compound	space group	system	method	remark	result	experiment
orthorhombic bismuth selenoiodide (BiSeI)	Pnma, #62	-	r²SCAN0	-	enthalpy of formation -0.49 eV atom⁻¹	formation enthalpy -103 kJ/mol (at 298 K, by electromotive force measurements)
K2Hg3Sn2S8	Aea2	-	GGA-PBE	-	enthalpy of formation -0.54 eV atom⁻¹	-
chalcopyrite ZnSnP2	I-42d	-	OFR2	-	unit cell dimension a 5.626 Å; cell parameter along the c axis 11.289 Å	a = 5.65, c = 11.3 Å (chalcopyrite, 298 K)
double perovskite strontium yttrium tantalate	-	-	PBE0	-	calculated direct band gap 6.32 eV	band gap 4.7 eV (powder, diffuse reflectance)
hcp terbium	P6<sub>3</sub>/mmc, #194	-	vdW-DF-cx	-	bulk modulus B<sub>0</sub> 42 GPa	bulk modulus 38.7 GPa (α, 298 K)
beta-SnAg<sub>8</sub>Se<sub>6</sub>	-	-	r²SCAN0	it relaxed far from the starting structure	unit cell dimension a 8.004 Å; b 7.869 Å; cell parameter along the c axis 11.098 Å	a = 7.917, b = 7.822, c = 11.045 Å (on the paper's own axes)
copper aluminate spinel	-	-	HSE06+D3	-	calculated direct band gap 2.86 eV	-
In6S7	P21/m	-	LAK	-	unit cell dimension a 9.347 Å; b 3.970 Å; cell parameter along the c axis 17.825 Å; angle between the a and c axes 102.27 degrees	a = 9.09, b = 3.887 Å (crystal structure determination, on the paper's own axes)
hexagonal beryllium (Be)	P6<sub>3</sub>/mmc, #194	-	MS2	-	bulk modulus B<sub>0</sub> 127 GPa	bulk modulus 115 GPa (hcp, powder, 300 K, X-ray diffraction under compression)
Pb3BiV3O12	Cc	-	r²SCAN+rVV10	-	energy of cohesion 5.33 eV atom⁻¹	-
orthorhombic zinc monoarsenide	-	-	HSE06 hybrid DFT	-	unit cell dimension a 5.658 Å; b 7.293 Å; cell parameter along the c axis 7.583 Å	a = 5.661, b = 7.277, c = 7.56 Å (100 K, diffraction, on the paper's own axes)
tetragonal magnesium fluoride	-	on the r2SCAN structure	G0W0 and the Bethe-Salpeter equation, for the lowest exciton, which may be dark or indirect	-	calculated optical band gap 10.95 eV	band gap 12.2 eV